B₂O₃-I by HSE06 hybrid DFT => cell volume per atom 9.5 Å^3/atom; vs experimental value: volume = 9.05 Å³/atom (diffraction)
KIrTlH₇ (space group Cm), start: HSE06 by GW (G₀W₀@HSE06) => calculated band-gap energy 4.78 eV